Computed values

NaCl-type InTe
functional: HSE
theoretical band gap: 0.00 eV
measured: InTe (tetragonal TlSe-type, I4/mcm): band gap = 0.4 eV (77 K, scanning tunnelling spectroscopy)

SrMg2P2 (I4/mmm)
functional: HSE
theoretical smallest valence-to-conduction band gap at the same k-point: 1.978 eV
hole effective mass (harmonic mean over directions): 0.467 m_e

AlPGeS (P3m1)
functional: r²SCAN+D3(BJ)
C13: 12.09 GPa
C33: 31.64 GPa
C44: 9.36 GPa
Hill-averaged Poisson ratio: 0.238

rhombohedral BaBiO3, uniaxially strained by -2% along [0001]
functional: HSE
theoretical smallest valence-to-conduction band gap at the same k-point: 2.084 eV
strain energy: 3.074 meV per atom
axial stress under uniaxial loading (tensile positive): -2.740 GPa

RuRh2In3 (P4/mmm)
functional: GGA-PBEsol
E_f: -0.30 eV atom⁻¹

Lu3NiGa2In3 (P-62m)
functional: PET-OMat-S (machine-learned potential)
lowest optical phonon frequency at Γ (imaginary shown as negative): 81.83 cm^-1

Cd5Be3S7Te (Cm), uniaxially strained by -3% along [010]
functional: GGA-PBEsol
CBM effective mass: 0.19 m_e

monoclinic Cu2GeS3 (Cc), -3% biaxial strain in the (100) plane
functional: r²SCAN
hole effective mass (harmonic mean over directions): 0.378 m_e
avg. in-plane stress (+ = tension): -5.315 GPa

ordered W0.8Mo0.2N (P-6m2), (11-20) biaxial strain, ε = -1%
functional: r²SCAN
electronic density of states near the Fermi level (within about 0.2 eV): 0.519 states/eV per atom
strain energy: 5.515 meV per atom
avg. in-plane stress (+ = tension): -8.338 GPa

Ni2Si (Pnma), -1% uniaxial strain along [010]
functional: r²SCAN+rVV10
average volume per atom: 10.5 Å³ per atom
measured: unstrained Ni2Si (Pnma): volume = 10.92 Å³/atom (diffraction)

LaGaAsBi (C2221), at p = 0.5 GPa
functional: r²SCAN
electronic density of states near the Fermi level (within about 0.2 eV): 0.076 states/eV per atom

CuInSi2O6 (R3), +0.5% biaxial strain in the (0001) plane
functional: r²SCAN
remark: doubtful
hole effective mass (harmonic mean over directions): 4.371 m_e

TeBr (C2/m), sheared by +3.38% between the [010] and [100] axes
functional: r²SCAN+D3(BJ)
average nearest-neighbour interatomic distance: 2.741 Å
shortest Br–X distance (X in the first shell): 2.570 Å
longest Br–X distance (X = first-shell neighbor): 2.945 Å

CoCu7 (Fm-3m)
functional: EAM (force field)
remark: not the ground state
average volume per atom: 11.7 Å³ per atom

HfNb2WO10 (P4), at p = 10 GPa
functional: GGA-PBEsol
remark: doubtful
CBM effective mass: 1.93 m_e

ordered Ag2FeSnSe3.5S0.5 (Pm), at p = 4 GPa
functional: GGA-PBEsol
remark: doubtful: this method may have relaxed the cell to another structure than the given one
average volume per atom: 22.4 Å³ per atom

Zr2TiS2Se4 (P3m1), (0001) biaxial strain, ε = -2%
functional: vdW-DF3-opt1
electronic density of states near the Fermi level (within about 0.2 eV): 0.191 states/eV per atom

PtCoGa (C2/m)
functional: MACE-MPA-0 (machine-learned potential)
Hill shear modulus: 53.08 GPa
E_Hill: 144.6 GPa
Hill-averaged Poisson ratio: 0.362
longitudinal sound speed in the polycrystalline material: 4.327 km s⁻¹
S-wave velocity of the polycrystalline material: 2.012 km s⁻¹
Debye temperature from elastic constants: 282.1 K

LiIn5S4Se4 (P-42m)
functional: GGA-PBEsol
average volume per atom: 25.9 Å³ per atom

BeZn3S3Se (Cm)
functional: r²SCAN
Hill shear modulus: 39.13 GPa
E_Hill: 100.8 GPa
Hill-averaged Poisson ratio: 0.287
longitudinal sound speed in the polycrystalline material: 5.606 km s⁻¹
S-wave velocity of the polycrystalline material: 3.062 km s⁻¹

Y2Mn3RuSi4 (P-4m2)
functional: PET-OMat-S (machine-learned potential)
C44: 84.85 GPa
Hill-averaged Poisson ratio: 0.262
longitudinal sound speed in the polycrystalline material: 6.314 km s⁻¹
S-wave velocity of the polycrystalline material: 3.587 km s⁻¹
Debye temperature from elastic constants: 471.2 K

Sn2MnTe4 (C2/m), 120° magnetic spiral
functional: GGA-PBEsol
average nearest-neighbour interatomic distance: 2.814 Å

Ti3CrAl2C2 (P3m1)
functional: vdW-DF
remark: doubtful: the average over energy may be far from the value at the Fermi level itself, and can even change the other way
electronic density of states near the Fermi level (within about 0.2 eV): 0.454 states/eV per atom

ordered Y2Hf1.5Zr1.5O9 (Cm), at p = 5 GPa
functional: DD-r²SCANH
theoretical band gap: 5.33 eV

Ba2AgSbO6 (I4/m), uniaxially strained by +2.4% along [001]
functional: HSE
cell parameter a: 5.552 Å
lattice constant c: 9.528 Å
ρ: 6.788 g/cm3
average nearest-neighbour interatomic distance: 2.143 Å
shortest Ag–X distance (X in the first shell): 1.999 Å
longest Ag–X distance (X = first-shell neighbor): 1.999 Å

YTiGe (I4/mmm)
functional: SCAN
magnetization M: 0.62 μB per atom

ordered Mg0.25Hg0.75Te (Amm2)
functional: GGA-PBEsol
average volume per atom: 34.2 Å³ per atom

RbTiSe2 (C2/c)
functional: PBEsol+DMFT
maximum PM-phase persistent d-shell moment: 0.716 μB
largest unscreened (instantaneous) d-shell local moment: 1.580 μB
mass enhancement m*/m: 2.268

Rb2FeBr5 (I4mm)
functional: PBE0-1/3
remark: not the ground state
maximum atom-resolved spin moment: 4.054 μB

Rh6Pt (C2/m), uniaxially strained by -0.8% along [010]
functional: r²SCAN
longest Rh–X distance (X = first-shell neighbor): 2.743 Å
mean strain normal to the load axis: 0.261 %

MgCdHg2Te4 (R3m)
functional: GGA-PBEsol
Hill shear modulus: 13.14 GPa
E_Hill: 35.53 GPa
C11: 62.40 GPa
C12: 32.11 GPa
C13: 27.08 GPa
C33: 63.78 GPa

Fe4IrPdGe2 (P-4m2)
functional: mBEEF
magnetization M: 1.30 μB per atom